According to DFT (LDA), In2GaN3 (I4/mmm) has a volume of 11.4 Å³/atom.
According to optB86b-vdW, B3 aluminum phosphide (at 3 GPa) has a volume of 20.0 Å³/atom.
According to DFT-PBE, AlB2-type zirconium diboride (P6/mmm) has a volume of 10.3 Å³/atom. Experimentally, it has a volume of 10.18 Å³/atom (diffraction).
According to DFT (r2SCAN), Hf2ZrC3 (P-3m1) has a volume of 12.7 Å³/atom.
According to DFT-PBE, osmium dioxide (P4_2/mnm) has a volume of 10.8 Å³/atom. Measurements on it find a volume of 10.75 Å³/atom (diffraction).
At the PET-OMat-S (machine-learned potential) level, B2NAs (P-4m2) shows a volume of 9.7 Å³/atom.
According to DFT-PBE, Pt2Si (I4/mmm) (-1% biaxial strain in the (001) plane) has a volume of 15.8 Å³/atom. In experiments on unstrained Pt2Si (I4/mmm), the volume is 15.49 Å³/atom (diffraction).
According to DFT-PBEsol, MgZnSSe (P3m1) has a volume of 22.5 Å³/atom.
At the Tersoff (force field) level, ZnO (F-43m) (-1% biaxial strain in the (111) plane) shows a volume of 11.7 Å³/atom. When unstrained ZnO (P63mc) is measured, the volume is 11.80 Å³/atom (diffraction).
According to DFT-PBEsol, bcc tantalum (+2% biaxial strain in the (001) plane) has a volume of 18.0 Å³/atom. Experiment gives unstrained Ta (Im-3m) a volume of 18.06 Å³/atom (diffraction).
According to DFT-PBEsol, AlHfC2 (P-6m2) has a volume of 13.1 Å³/atom.
According to DFT (LDA), AgSn (P-3m1) has a volume of 21.0 Å³/atom.
At the PET-MAD-S 1.6 (machine-learned potential) level, TiSiC2 (P3m1) shows a volume of 11.7 Å³/atom.
According to DFT-PBEsol, NaNCO (R3m) (+1.2% biaxial strain in the (0001) plane) has a volume of 14.5 Å³/atom. Experimentally, unstrained NaNCO (R3m) has a volume of 13.93 Å³/atom (diffraction).
According to SevenNet-l3i5 (machine-learned potential), 2H-SiGe (+2.4% biaxial strain in the (0001) plane) has a volume of 22.7 Å³/atom.
At the r2SCAN+rVV10 level, rock-salt potassium bromide shows a volume of 35.0 Å³/atom. Measurements on KBr (Fm-3m) find a volume of 35.94 Å³/atom (diffraction).
At the PET-OMat-S+D3(BJ) (machine-learned potential) level, MgZnO2 (P-4m2) (-0.8% biaxial strain in the (100) plane) shows a volume of 11.9 Å³/atom.
At the optB86b-vdW level, RuIrPtCu (P3m1) shows a volume of 14.0 Å³/atom.
According to LAK, LaRu2Si2 (I4/mmm) has a volume of 18.3 Å³/atom.
According to revTPSS, strontium monosilicide (Cmcm) has a volume of 27.4 Å³/atom. Experiment gives it a volume of 27.64 Å³/atom (diffraction).
According to PET-OMat-S (machine-learned potential), CaCu2Sb2 (P-3m1) has a volume of 23.3 Å³/atom.
According to DFT (r2SCAN), rock-salt calcium selenide (Fm-3m) has a volume of 26.3 Å³/atom.
At the revPBE+D3(BJ) level, hcp lithium (P6_3/mmc) shows a volume of 17.2 Å³/atom. When it is measured, the volume is 21.34 Å³/atom (78 K, diffraction).
According to bond-order (force field), ZnTe (F-43m) (-0.5% biaxial strain in the (110) plane) has a volume of 27.2 Å³/atom. In experiments on unstrained ZnTe (F-43m), the volume is 28.22 Å³/atom (diffraction).
At the PET-OMat-S (machine-learned potential) level, B2 GaRu (Pm-3m) shows a volume of 13.9 Å³/atom. Experiment gives it a volume of 13.64 Å³/atom (diffraction).
At the PET-OMAD-S (machine-learned potential) level, B1 strontium oxide (at 3 GPa) shows a volume of 16.3 Å³/atom. Measurements on SrO (Fm-3m) at ambient pressure find a volume of 17.18 Å³/atom (diffraction).
According to PET-OMAD-S+D3(BJ) (machine-learned potential), LiC (Immm) (-0.8% biaxial strain in the (001) plane) has a volume of 10.7 Å³/atom. In the lab, unstrained LiC (Immm) shows a volume of 11.99 Å³/atom (diffraction).
At the DFT (r2SCAN) level, TaRu2Al (P4/mmm) shows a volume of 14.5 Å³/atom.
At the MACE-MPA-0 (machine-learned potential) level, SrCd4 (I4/mmm) shows a volume of 28.0 Å³/atom.
According to rSCAN, magnesium silicide (Fm-3m) has a volume of 21.1 Å³/atom. In the lab, it shows a volume of 21.22 Å³/atom (diffraction).
According to PET-OMat-S (machine-learned potential), InAl2PAs2 (I-4m2) has a volume of 24.4 Å³/atom.
According to non-SCC DFTB (tight binding), alpha-cristobalite silica (P4_12_12) has a volume of 13.5 Å³/atom. Experiment gives it a volume of 14.11 Å³/atom (10 K, diffraction).